Simulation summary

bismuth chromite [P4mm] (pressurized to 6 GPa) was studied in LDA, where its net moment equals 0.6 μB/atom. Experimentally, BiCrO3 (C2/c) at ambient pressure has a saturation moment per atom of 0.01 μB (in a saturating field, approximate weak net moment of antiferromagnet, below 120 K).
HfWTi2O8 [Cmmm] (-3% uniaxial strain along [100], other dimensions held) was studied in PET-OMat-S (machine-learned potential), where its energy relative to the unstrained cell equals 15.87 meV/atom and its uniaxial stress, positive in tension equals -15.23 GPa.
Mg3 Se1 Te2 [P3m1] was studied in PBEsol, where its volume equals 31 Å³/atom.
Within PBE, Al1 In1 O3 [R3c] is found to have a lowest optical phonon at the zone centre (negative if imaginary) of 141.0 cm⁻¹.
gamma-alane (+2% [100] uniaxial strain, lateral dimensions fixed) was studied in RPBE, where its calculated band gap equals 3.2 eV. In the lab, unstrained AlH3 (R-3c) shows an optical gap of 3.72 eV (powder, UV-vis diffuse reflectance absorption edge).
zinc-blende aluminium phosphide [F$\bar{4}$3m] (-2% equibiaxial strain in (001)) was studied in GFN1-xTB (tight binding), where its energy relative to the unstrained cell equals 5.756 meV/atom and its mean in-plane stress, positive in tension equals -2.208 GPa.
Within PBEsol, ordered InGa$_{0.5}$Al$_{0.5}$S$_3$ [P$\bar{6}$m2] is found to have a volume of 21 Å³/atom.
Ge2 Pd6 Si1 [P$\bar{6}$2c] was studied in LDA (remark: doubtful: it includes the strain energy of another functional's geometry), where its energy relative to the P-62m order with 50% unlike pairs equals 30.62 meV/atom.
Within PET-OMAD-S (machine-learned potential), wurtzite magnesia [P6$_3$mc] (-1% equibiaxial strain in (10$\bar{1}$0)) is found to have a lowest optical phonon at the zone centre (negative if imaginary) of 185.2 cm⁻¹.
Hg1 S2 Se1 Zn2 [P3m1] was studied in Stillinger-Weber (force field), where its shear modulus (Hill average) equals 30.61 GPa, its Young's modulus (Hill average) equals 81.10 GPa, its elastic constant C11 equals 116.5 GPa, its elastic constant C12 equals 55.65 GPa, its elastic constant C13 equals 54.39 GPa and its elastic constant C33 equals 133.4 GPa.
Within PBEsol, Ge2 Hf1 Sn1 [R3m] is found to have a volume of 22 Å³/atom.
Within PBE+D3(BJ), epsilon-indium monoselenide [P$\bar{6}$m2] (-1.5% equibiaxial strain in (0001)) is found to have a lowest optical phonon at the zone centre (negative if imaginary) of 19.35 cm⁻¹.
C1 Si5 Sn2 [Cm] was studied in PBEsol (remark: doubtful: it includes the strain energy of another functional's geometry), where its energy of formation equals 0.4 eV/atom.
In1 N5 Y4 [R$\bar{3}$m] was studied in r2SCAN, where its hole mass (harmonic mean over directions) equals 0.476 m_e.
Within PBEsol, ordered Ga$_{0.5}$Al$_{0.5}$Sb [Pm] is found to have a mean electron mass of 0.04 m_e.
Within PBEsol, Pd1 Pt6 Si2 [P$\bar{6}$2m] is found to have a calculated band gap of 0.0 eV.
A sheet of VReS4 (-2% biaxial strain in its plane) was studied in PBEsol (remark: doubtful), where its hole mass (harmonic mean over directions) equals 0.869 m_e.
ordered LiTa$_{0.5}$Nb$_{0.5}$O$_3$ [P4/mmm] was studied in r2SCAN+rVV10 (remark: doubtful), where its mean electron mass equals 0.43 m_e.
Within PET-MAD-S 1.6 (machine-learned potential), As1 Ga1 P1 Tl1 [R3m] is found to have an energy of formation of -0.1 eV/atom.
ordered LiAlSi$_{0.5}$Ge$_{1.5}$O$_6$ [P1] was studied in revTPSS, where its hole mass (harmonic mean over directions) equals 2.381 m_e.
Within PBE, C2 Cr1 N2 W3 [Fmm2] (-2.4% equibiaxial strain in (001)) is found to have a volume of 10 Å³/atom.
Within LDA, Nb2 O6 Sr1 Ta1 [Amm2] (-2% equibiaxial strain in (100)) is found to have a longest distance from O to its first shell of neighbours of 2.147 Å and a strain normal to the (100) plane of 2.021 %.
Within PBE+D3(BJ), In3 P1 Sb2 [I$\bar{4}$m2] ((001) biaxial strain, ε$_∥$ = +1.5%, ε$_⊥$ = 0) is found to have an energy relative to the unstrained cell of 4.549 meV/atom and a mean in-plane stress, positive in tension of 1.463 GPa.
Within PBEsol, LiSbS2 [R-3m] is found to have a lowest optical phonon at the zone centre (negative if imaginary) of 59.83 cm⁻¹.
B1 C1 In1 [P6$_3$/mmc] was studied in r2SCAN, where its energy of formation equals 0.4 eV/atom.
Al2 Nb1 Ti1 [Pmmm] was studied in TPSS, where its energy of formation equals -0.4 eV/atom.
Within LDA, Hg1 Pb2 Se3 [Immm] (remark: doubtful: it includes the strain energy of another functional's geometry) is found to have an energy of formation of -0.3 eV/atom.
Within LDA, calcium telluride [P6$_3$/mmc] is found to have a volume of 37 Å³/atom. As measured, CaTe (Fm-3m) has a volume of 31.93 Å³/atom (diffraction).
Ge1 N4 Si1 Sn1 [Cm] (-1% equibiaxial strain in (001)) was studied in PET-OMat-S+D3(BJ) (machine-learned potential), where its energy relative to the unstrained cell equals 3.564 meV/atom and its mean in-plane stress, positive in tension equals -5.570 GPa.
Ge7Si3 [R3m] was studied in HSEsol, where its calculated smallest direct gap equals 1.069 eV.
Within PBE, wurtzite GaAs [P63mc] is found to have a shear modulus (Hill average) of 36.97 GPa, a Young's modulus (Hill average) of 90.91 GPa, a Poisson's ratio (Hill average) of 0.229, a Vickers hardness (empirical estimate) of 5.583 GPa and a longitudinal speed of sound in a polycrystal of 4.608 km/s. Measurements on GaAs (F-43m) find a shear modulus of 46.6 GPa, a Young's modulus of 117 GPa, a microindentation hardness of 7.5 GPa and a longitudinal speed of sound of 5.2 km/s (293 K). Measurements on GaAs (sphalerite, F-43m) find a Poisson's ratio of 0.29.
Within PBEsol, ordered In$_{0.125}$Al$_{0.875}$N [Cm] is found to have a mean electron mass of 0.30 m_e.